DFT results

We ran DFT-PBE on CdAg2SiSe4 (No. 42) and found that its computed band-gap energy is 0.3 eV.

When ZnMg2O3 (No. 47) (pressurized to 6 GPa) is calculated with vdW-DF-C09, the atomic volume is 9 Å3/atom.

When ZrZn4GeSi2N8 (No. 1) is calculated with HSE06@PBE, the computed min. direct gap is 4.083 eV.

When Ti2NbHf3C6 (No. 12) ((001)-plane biaxial strain: +0.5%) is calculated with PET-MAD-S 1.6 (machine-learned potential), the total energy per atom referenced to zero strain is 0.884 meV atom⁻¹ and the mean biaxial stress (tension positive) is 2.473 GPa.

When ZnLiPO4 (No. 82) (-2% [001] uniaxial strain) is calculated with HSE06@PBE, the computed band-gap energy is 6.2 eV.

We ran DFT-r2SCAN on Mo2GaLiO8 (No. 2) ((010)-plane biaxial strain: -2.4%) and found that its a is 6.559 Å, its volumetric mass density is 4.351 g cm⁻³, its mean distance to the closest neighbouring atom is 1.798 Å, its shortest bond length from Li to its first coordination sphere is 1.933 Å and its largest Li–ligand distance in the first coordination shell is 2.208 Å. In the lab, Mo2GaLiO8 (P-1) shows a = 6.723, b = 7.098, c = 7.258 Å (single crystal, 293 K, single-crystal diffraction, on the paper's own axes). In the lab, unstrained Mo2GaLiO8 (phase not stated) shows a density of 4.13 g/cm³ (single crystal).

We ran MACE-MPA-0 (machine-learned potential) on NbScO4 (No. 115) and found that its atomic volume is 11 Å3/atom.

When Ni2HfSrSb2 (No. 160) is calculated with MS2 (remark: doubtful: it includes the strain energy of another functional's geometry), the enthalpy of formation is -0.6 eV/atom.

We ran SevenNet-0 (machine-learned potential) on AlP (R-3m) and found that its atomic volume is 22 Å3/atom.

We ran PBE+D3 on SrS (Fm-3m) (on the lattice of SrSe) (remark: without LO-TO splitting) and found that its top zone-centre optical mode is 135 cm-1. Measurements on unstrained SrS (NaCl type, Fm-3m) find a zone-centre TO phonon of 194 cm⁻¹.

When an ultrathin sheet of Mg2H2O3 (biaxial in-plane strain ε = +3%) is calculated with HSE06@PBE, the EA is 0.9 eV.

We ran SCAN on Be4TeO7 (F-43m) (at 3 GPa) and found that its computed band-gap energy is 2.2 eV.

We ran DFT-PBEsol on α-AlLiO2 and found that its atomic volume is 8 Å3/atom. In experiments on AlLiO2 (P41212), the volume is 10.43 Å³/atom (345 K, diffraction).

When Ba3SnTi2O9 (P4/mmm) (at 8 GPa) is calculated with DFT-HSE06, the computed min. direct gap is 3.455 eV.

We ran DFT-PBEsol on Sn2SrAs2 (No. 166) (remark: without LO-TO splitting) and found that its top zone-centre optical mode is 191 cm-1.

When InS (No. 225) is calculated with PET-MAD-S 1.6 (machine-learned potential), the enthalpy of formation is -0.6 eV/atom. Experimentally, InS (Pnnm) has a formation enthalpy of -138.1 kJ/mol (298.15 K).

When Hf3GeO8 (No. 123) is calculated with DFT-PBE (remark: doubtful: the gap is so narrow that the bands may be crossed or inverted), the computed band-gap energy is 0.1 eV.

We ran HSE06@PBE on AlInO3 (No. 194) ((10-10)-plane biaxial strain: +2%) and found that its computed min. direct gap is 3.891 eV.

When an ultrathin sheet of GeSn2S3Se3 is calculated with DFT-PBEsol, the hole eff. mass (directional harmonic avg.) is 0.331 m_e.

When ordered Sc0.5Al1.5BN3 (No. 156) (pressurized to 16 GPa) is calculated with DFT-HSE06, the computed min. direct gap is 4.420 eV.

When CdMg2Cu3Sb4 (No. 111) is calculated with DFT-PBE, the near-Fermi-level density of states (DOS, window half-width ≈ 0.2 eV) is 0.388 states/eV per atom.

We ran DFT-PBEsol on TiZrPbSrO6 (No. 99) and found that its volumetric mass density is 6.675 g cm⁻³, its mean distance to the closest neighbouring atom is 2.082 Å, its a is 3.988 Å, its c lattice constant is 8.290 Å and its average Sr-site bond length (12 nearest neighbors) is 2.808 Å.

When ordered InP0.5Sb0.5 (No. 160) (in the In2AsSb lattice) is calculated with DFT-PBEsol, the near-Fermi-level density of states (DOS, window half-width ≈ 0.2 eV) is 0.061 states/eV per atom.

We ran optB86b-vdW on ordered NiSe0.25Te0.75 (No. 164) (P-3m1 ordering, 50% unlike pairs) (remark: doubtful: the average over energy may be far from the value at the Fermi level itself, and can even change the other way) and found that its near-Fermi-level density of states (DOS, window half-width ≈ 0.4 eV) is 0.672 states/eV per atom.

When hcp Re (No. 194) (pressurized to 2.5 GPa) is calculated with TPSS, the near-Fermi-level density of states (DOS, window half-width ≈ 0.2 eV) is 0.835 states/eV per atom and the average vF is 5.516 10⁵ m/s.

When Ti2Pb3SiO9 (No. 123) (pressurized to 2.5 GPa) is calculated with DFT-PBEsol, the atomic volume is 11 Å3/atom.

When InAl5P6 (No. 157) is calculated with DFT-r2SCAN, the hole eff. mass (directional harmonic avg.) is 0.420 m_e, the G_Hill is 47.07 GPa, the polycrystalline Young's modulus (Hill) is 119.5 GPa, the second-order elastic constant C11 is 155.2 GPa and the second-order elastic constant C12 is 59.20 GPa.

When bcc Bi is calculated with DFT-PBEsol, the bulk elastic modulus is 61 GPa. In the lab, Bi (R-3m) shows a bulk modulus of 31.3 GPa (cast).

We ran DFT-PBEsol on Ir4ZrSc (No. 216) and found that its enthalpy of formation is -0.7 eV/atom.

We ran DFT-PBE on Fe2NaO3 (No. 164) (+1.5% [1-100] uniaxial strain) (remark: not the ground state) and found that its magnetic moment is 1.5 μ_B/atom.

When CoCdO2 (R-3m) (on the lattice of CoNiO2) is calculated with PBE+U, the near-Fermi-level density of states (DOS, window half-width ≈ 0.2 eV) is 0.992 states/eV per atom, the average vF is 0.653 10⁵ m/s, the spin polarization near EF is -99.87 % and the maximum local spin moment is 2.739 μ_B.

When ordered ZnS0.4Te0.6 (No. 160) (-2.25% [1-100] uniaxial strain) is calculated with DFT-r2SCAN, the electron effective mass m* is 0.17 m_e.